DFT results

Q: What does r²SCAN+D3(BJ) give for ZrSnS3Se (P3m1) (biaxially strained by +0.75% in the (0001) plane)?
A: The lattice constant a is 3.723 Å, the lattice constant c is 11.96 Å, the density is 4.454 g/cm³, the mean distance to the nearest neighbour is 2.595 Å, the shortest distance from Sn to its first shell of neighbours is 2.586 Å and the longest distance from Sn to its first shell of neighbours is 2.587 Å.

Q: What does PBE give for Pb3Cd3STe5 (Pmmm)?
A: The lattice constant a is 4.451 Å, the lattice constant b is 6.201 Å, the lattice constant c is 13.44 Å, the density is 7.290 g/cm³ and the mean distance to the nearest neighbour is 3.071 Å.

Task: estimate the rev-vdW-DF2 result for ordered W0.25Mo0.75O2 (P-6m2) (-2% uniaxial deformation along [1-100]).
Answer: lattice constant a 2.784 Å, lattice constant c 20.05 Å, density 7.298 g/cm³, mean distance to the nearest neighbour 2.021 Å, shortest distance from W to its first shell of neighbours 2.029 Å and longest distance from W to its first shell of neighbours 2.049 Å

Q: What does r²SCAN+rVV10 give for SnGeSSe (Pm)?
A: The lattice constant a is 4.511 Å, the lattice constant b is 3.876 Å, the lattice constant c is 11.13 Å, the density is 5.162 g/cm³, the mean distance to the nearest neighbour is 2.551 Å and the β of the conventional cell is 90.17 °.

Q: What does r2SCAN give for intermetallic AuAg3In (R3m) (biaxially strained by -1.5% in the (0001) plane)?
A: The lattice constant a is 2.977 Å, the lattice constant c is 35.97 Å, the density is 11.47 g/cm³, the mean distance to the nearest neighbour is 2.906 Å, the shortest distance from Ag to its first shell of neighbours is 2.878 Å and the longest distance from Ag to its first shell of neighbours is 3.047 Å.

Q: What does PBE give for ordered AlP0.5As0.5 (P-4m2) (biaxially strained by +2.4% in the (001) plane)?
A: The lattice constant a is 4.068 Å, the lattice constant c is 5.485 Å, the density is 2.925 g/cm³, the mean distance to the nearest neighbour is 2.439 Å, the shortest distance from As to its first shell of neighbours is 2.482 Å and the longest distance from As to its first shell of neighbours is 2.482 Å.

Q: What does LDA give for magnesium beryllium phosphide (MgBe2P2) (P-3m1) (-1.6% uniaxial deformation along [11-20])?
A: The lattice constant a is 3.596 Å, the lattice constant c is 6.146 Å, the density is 2.541 g/cm³, the mean distance to the nearest neighbour is 2.258 Å, the shortest distance from Be to its first shell of neighbours is 2.165 Å and the longest distance from Be to its first shell of neighbours is 2.206 Å.
In experiments on unstrained MgBe2P2 (P-3m1), a = 3.65, c = 6.222 Å (Guinier X-ray powder diffraction).

Task: estimate the PBEsol result for PtPdSi2 (Pmn21) (-0.5% uniaxial strain along [100]).
Answer: lattice constant a 3.542 Å, lattice constant b 5.554 Å, lattice constant c 5.979 Å, density 10.10 g/cm³, mean distance to the nearest neighbour 2.424 Å and shortest distance from Pt to its first shell of neighbours 2.432 Å

Task: estimate the r²SCAN+D3(BJ) result for AuTeI (P21/c).
Answer: lattice constant a 7.302 Å, lattice constant b 7.704 Å, lattice constant c 7.311 Å, density 7.574 g/cm³, mean distance to the nearest neighbour 2.665 Å and β of the conventional cell 105.7 °
Measurements on it find a = 7.313, b = 7.624, c = 7.255 Å (crystal structure determination, on the paper's own axes).

Task: estimate the PBE result for Zr4CoSi (P4/mcc).
Answer: lattice constant a 6.527 Å and lattice constant c 5.346 Å

Task: estimate the PBE+D3(BJ) result for aluminum selenide (Al2Se3) (P-3m1) (+0.8% uniaxial deformation along [1-100]).
Answer: lattice constant a 3.673 Å, lattice constant c 9.229 Å, density 4.504 g/cm³, mean distance to the nearest neighbour 2.504 Å, shortest distance from Se to its first shell of neighbours 2.446 Å and longest distance from Se to its first shell of neighbours 2.768 Å
Experimentally, unstrained Al2Se3 (defect wurtzite, P63mc) has a density of 3.91 g/cm³.

Task: estimate the PBEsol result for strontium titanium tantalum oxide (Sr2TiTaO6) (P4/mmm).
Answer: lattice constant a 3.963 Å, lattice constant c 7.932 Å, density 6.666 g/cm³ and mean distance to the nearest neighbour 2.124 Å